delafossite CuO2Y (R-3m), uniaxial strain ε = +1% along [11-20] by r²SCAN+D3(BJ) -> mean atomic volume 15 A^3/atom
CoNi3 (P4/mmm) by SevenNet-0 (machine-learned potential) -> mean atomic volume 11 A^3/atom
Ca3GeO (Imma) by HSE06 -> mean atomic volume 21 A^3/atom; vs experiment: Ca3GeO (Pm-3m): volume = 21.14 Å³/atom (diffraction)
Ag2BeSe4Ti (I-4), at 2 GPa by PBEsol -> mean atomic volume 22 A^3/atom
AgBaGaZn2 (Imm2), at 1 GPa by PBEsol -> mean atomic volume 21 A^3/atom
Hg2SeTe3Zn2 (P-4m2) by Stillinger-Weber (force field) -> mean atomic volume 29 A^3/atom
Sn3Ge8Pb (P3m1), -2.25% biaxial strain in the (11-20) plane by optPBE-vdW -> mean atomic volume 28 A^3/atom
Cd4Co (I4/m), (001) plane strained biaxially by +2.25% by PET-OMat-S (machine-learned potential) -> mean atomic volume 20 A^3/atom
MoNb2TaW2 (Amm2) by HSE06 -> mean atomic volume 17 A^3/atom
B3 magnesium sulfide by MACE-MPA-0 (machine-learned potential) -> mean atomic volume 23 A^3/atom; vs experiment: MgS (Fm-3m): volume = 17.61 Å³/atom (diffraction)
Al2GaSb3 (I-4m2), at 1.5 GPa by PBEsol -> mean atomic volume 28 A^3/atom
AgCaSi3 (I4mm) by PET-MAD-S 1.6 (machine-learned potential) -> mean atomic volume 19 A^3/atom
N2SrTa (R-3m) by BEEF-vdW -> mean atomic volume 13 A^3/atom
AlInPd2 (P4/mmm) by WC -> mean atomic volume 16 A^3/atom
Al3CaZn (I4mm) by BEEF-vdW -> mean atomic volume 20 A^3/atom
Ge5S2Se2Te (R3m) by HSE06 -> mean atomic volume 23 A^3/atom
CuIrLa (Imma) by MACE-MPA-0 (machine-learned potential) -> mean atomic volume 19 A^3/atom
CMo2Si (Pmm2) by rMS-RPBEl -> mean atomic volume 13 A^3/atom
Ag2Ga4HgLa2Zn (C222) by PBEsol -> mean atomic volume 20 A^3/atom
Ni2Te (Cmcm) by rVV10 -> mean atomic volume 18 A^3/atom
RbLi5O6 (Imm2) by MACE-MPA-0 (machine-learned potential) -> mean atomic volume 12 A^3/atom
Ge2Hf6Ni (P-62m) by r²SCAN -> mean atomic volume 19 A^3/atom
Zn2SSe (P3m1), +1% biaxial strain in the (0001) plane by PBEsol -> mean atomic volume 21 A^3/atom
Ag4BiSn (P4/mmm) by r²SCAN+SOC -> mean atomic volume 21 A^3/atom